We ran PBEsol on hexagonal InGaO3 (P63/mmc, hexagonal) and found that its volume is 11.5 Å³ per atom. Experimentally, it has a volume of 11.42 Å³/atom (diffraction).

We ran r²SCAN on W2GeSi3 (Cmmm) and found that its formation enthalpy is -0.18 eV atom⁻¹.